Simulation summary

Compound, Symmetry, System, Method, Remark, Result, measured
Sr4SbP2, I-42d, "In dopant on a Sb site (In_Sb), 1 in 4", DFT-HSE06, -, density of states within about 0.4 eV of the Fermi energy 0.117 states/eV per atom, -
IrHfCa, P4/nmm, "Nb dopant on a Hf site (Nb_Hf), 1 in 8", DFT (LDA), -, density of states within about 0.4 eV of the Fermi energy 0.876 states/eV per atom, -
AlIn2Sb3, Cmc21, "Mg dopant on an Al site (Mg_Al), 1 in 4", DFT-PBEsol, -, density of states within about 0.4 eV of the Fermi energy 0.341 states/eV per atom, -
Ga3RuSc3Ge2, P31m, -, DFT-r2SCAN, -, density of states within about 0.4 eV of the Fermi energy 0.263 states/eV per atom, -
PdCoY2C, P4/mmm, "Zn dopant on a Pd site (Zn_Pd), 1 in 6", DFT-PBEsol, -, density of states within about 0.4 eV of the Fermi energy 0.483 states/eV per atom, -
ordered WGe0.75Si1.25, Amm2, "Al dopant on a Si site (Al_Si) (next to 3 Ge, 2 Si and 5 W), 5% Al", optB88-vdW, -, density of states within about 0.4 eV of the Fermi energy 0.208 states/eV per atom, -
Sc4CNO2, I4/mmm, -, DFT-PBEsol, -, density of states within about 0.4 eV of the Fermi energy 0.201 states/eV per atom, -
AlGaNiRu, Pmmm, -, DFT-PBEsol, -, density of states within about 0.4 eV of the Fermi energy 0.328 states/eV per atom; Voigt–Reuss–Hill shear modulus 99.24 GPa; Young's modulus E in the Hill approximation 255.8 GPa; polycrystalline Poisson's ratio ν (Hill average) 0.289, -
A15 IrV3, -, "Pt dopant on a vanadium site (Pt_V), 1 in 24", DFT-HSE06, -, density of states within about 0.4 eV of the Fermi energy 0.493 states/eV per atom, -
Pd14CrTe, P4/mmm, "neutral Pd vacancy (V_Pd) (site 3 of 5), 32-atom cell", DFT-PBEsol, -, density of states within about 0.4 eV of the Fermi energy 1.269 states/eV per atom; spin polarization P close to the Fermi level 17.60 %; largest single-site spin moment (m_max) 3.040 μB, -
Al2Pd, Fm-3m, "Ca dopant on a Pd site (Ca_Pd), 12.5% Ca", DFT-HSE06, -, density of states within about 0.4 eV of the Fermi energy 0.271 states/eV per atom, -
Pb2InLa6, P-62m, -, r2SCAN+SOC, -, density of states within about 0.4 eV of the Fermi energy 1.291 states/eV per atom, -
Al5NiCo, Cm, -, optB88-vdW, -, density of states within about 0.4 eV of the Fermi energy 0.485 states/eV per atom; spin polarization P close to the Fermi level -8.58 %; largest single-site spin moment (m_max) 0.476 μB, -
Cu5Au, P-62m, -, DFT-PBEsol, -, density of states within about 0.4 eV of the Fermi energy 0.310 states/eV per atom, -
Pd2Ca3, P4/mbm, -, r2SCAN+SOC, -, density of states within about 0.4 eV of the Fermi energy 0.423 states/eV per atom, -
Au5Ag4, I4/mmm, "Ga substituting for Au (next to 4 Ag and 8 Au), 1 in 15", r2SCAN+D3(BJ), doubtful, density of states within about 0.4 eV of the Fermi energy 0.295 states/eV per atom, -
VMoIr6, P-6m2, "neutral Ir vacancy (site 2 of 2), 24-atom cell", DFT-PBEsol, -, density of states within about 0.4 eV of the Fermi energy 0.581 states/eV per atom, -
NbZr2Hf2S10, P3m1, -, optB88-vdW, -, density of states within about 0.4 eV of the Fermi energy 0.203 states/eV per atom, -
Al8Ga3La3, Immm, "Zn dopant on a Ga site (Zn_Ga) (12-fold site), 1 in 9", r2SCAN+SOC, -, density of states within about 0.4 eV of the Fermi energy 0.311 states/eV per atom, -
V9S8, P1, "neutral vanadium vacancy (Vac_V) (site 5 of 9), 34-atom cell", DFT (LDA), "doubtful: the average over energy may be far from the value at the Fermi level itself, and can even change the other way", density of states within about 0.4 eV of the Fermi energy 0.692 states/eV per atom, -
In2CS, R-3m, -, DFT-r2SCAN, -, density of states within about 0.4 eV of the Fermi energy 0.224 states/eV per atom, -
Co6NiCu5, Pm, "Mn substituting for Co (site 3 of 6), 1 in 12", GAM, -, density of states within about 0.4 eV of the Fermi energy 1.007 states/eV per atom; spin polarization P close to the Fermi level -70.57 %; net spin magnetisation per cell 24.56 μB; largest single-site spin moment (m_max) 3.534 μB, -
GaYSr, P4/nmm, "neutral interstitial H atom (H_i), 24-atom cell", DFT-PBEsol, -, density of states within about 0.4 eV of the Fermi energy 0.669 states/eV per atom, -
WHfSi, Pnma, "Ta dopant on a Hf site (Ta_Hf), 1 in 8", BEEF-vdW, -, density of states within about 0.4 eV of the Fermi energy 0.437 states/eV per atom, -
Nb6O, C2/m, "C dopant on an O site (C_O), 1 in 4", DFT-r2SCAN, -, density of states within about 0.4 eV of the Fermi energy 0.707 states/eV per atom, -
Cu3Au8, C2/m, -, rev-vdW-DF2, -, density of states within about 0.4 eV of the Fermi energy 0.305 states/eV per atom, -
D022 TiAl3, I4/mmm, "Cu substituting for Al (site 1 of 2), 1 in 27", DFT-r2SCAN, -, density of states within about 0.4 eV of the Fermi energy 0.494 states/eV per atom, -
Ag2Pd7Ca3, C2/m, "neutral Ca vacancy (V_Ca) (16-fold site), 36-atom cell", DFT-HSE06, -, density of states within about 0.4 eV of the Fermi energy 0.314 states/eV per atom, -
Ga4Mn, R-3m, -, DFT-HSE06, -, density of states within about 0.4 eV of the Fermi energy 0.232 states/eV per atom; largest single-site spin moment (m_max) 2.976 μB, "Ga4Mn (cubic PtHg4 type, Im-3m): ordered moment 0.8 μB (for Mn, 1.5 K, neutron powder diffraction)"
Y7Ga3N2, P2/m, -, r2SCAN+D3(BJ)-ATM+SOC, -, density of states within about 0.4 eV of the Fermi energy 0.387 states/eV per atom, -
Al2Ni9Mo, P4/mmm, -, DFT-PBEsol, "doubtful: the average over energy may be far from the value at the Fermi level itself, and can even change the other way", density of states within about 0.4 eV of the Fermi energy 0.682 states/eV per atom, -
Hf4MnRh3, P4/mmm, -, rev-vdW-DF2, -, density of states within about 0.4 eV of the Fermi energy 0.692 states/eV per atom, -